{"compound": "GdIn₃Ga₈F₃₆", "space_group": "P3̄", "method": "DFT (r2SCAN)", "remark": "the magnetic order is undecided", "net magnetic moment [μB per atom]": 0.1}
{"compound": "YCd(OH)₃Cl₂", "space_group": "P2₁/m", "method": "HSE06+D3", "net magnetic moment [μB per atom]": 0.0}
{"compound": "NaLiBi2O6", "space_group": "P-1", "system": "(001) surface, slab: large", "method": "the study of adsorption in HSE06 (starting from r2SCAN's structures)", "adsorption energy of OH by HSE06 [eV]": 2.58}
{"compound": "Ti₄Ge₃Si", "space_group": "P2₁/m", "system": "(012) face", "method": "DFT (r2SCAN)", "work function [eV]": 4.1}
{"compound": "CsK₂Pd₄Sn₂", "space_group": "Fmm2", "method": "r2SCAN+rVV10", "remark": "the magnetic order is undecided", "net magnetic moment [μB per atom]": 0.1}
{"compound": "6H-SiC", "method": "DFT (r2SCAN)", "shear modulus [GPa]": 203, "Young's modulus [GPa]": 469, "observed": "shear modulus = 195 GPa (α (mainly 6H), ceramic, hot-pressed, Al-based sintering aid, ultrasonic wave speeds), Young's modulus = 450 GPa (α (6H))"}
{"compound": "As₂S₃", "space_group": "P6₃cm", "method": "r2SCAN+rVV10, without spin-orbit coupling, at 300 K", "density-of-states mass of the electrons [mₑ]": 3.86, "density-of-states mass of the holes [mₑ]": 1.94}
{"compound": "SrLaNiTaO₆", "space_group": "Pc", "system": "neutral oxygen vacancy, O-rich", "method": "r2SCAN+U", "formation energy [eV]": 6.3}
{"compound": "HfMnIr₂", "space_group": "Fm3̄m", "system": "elements: metals", "method": "DFT (r2SCAN)", "energy of the cheapest swap of two unlike atoms [eV]": 0.62}
{"compound": "ZrSiSe", "space_group": "I4/mmm", "system": "(001) face", "method": "DFT (r2SCAN)", "remark": "on (001), next to Se and Zr", "barrier to splitting gaseous H2 in r2SCAN [eV]": 2.16, "energy of H2's fragments side by side in r2SCAN [eV]": 1.91, "transition-state energy for splitting H2 in r2SCAN [eV]": 2.16}
{"compound": "Sr₂PbO₄", "space_group": "Pbam", "method": "DFT (r2SCAN)", "calculated least direct gap [eV]": 2.06, "observed": "band gap = 1.75 eV (orthorhombic Pbam, powder, 300 K, UV-Vis diffuse reflectance)"}
{"compound": "Ag2TaNiSe4", "space_group": "P-42m", "system": "(100) surface, slab: large", "method": "RPBE", "remark": "relaxed again to a volume 9% larger than its try's", "adsorption energy of CO by RPBE [eV]": -0.75}
{"compound": "Sr6As7N", "space_group": "P1", "method": "r2SCAN+rVV10", "density [g/cm³]": 4.57, "energy above competing phases [meV/atom]": 86, "cohesive energy [eV/atom]": 3.76}
{"compound": "NbV₂₇S₄₈", "space_group": "C2/m", "method": "DFT (r2SCAN)", "largest atomic moment [μB]": 1.77, "magnetisation [T]": 0.38, "size of the spin polarisation at Fermi level [%]": 100, "lead of parallel spins over the best other order [meV per magnetic atom]": 5.8}
{"compound": "Cs₂AgInCl₆ double perovskite", "method": "r2SCAN+rVV10", "volume [Å³ per atom]": 28, "observed": "volume = 28.68 Å³/atom (213 K, diffraction)"}
{"compound": "Pd₃TeO₆", "space_group": "Ia3̄", "method": "DFT (r2SCAN)", "shear modulus [GPa]": 48, "Young's modulus [GPa]": 132}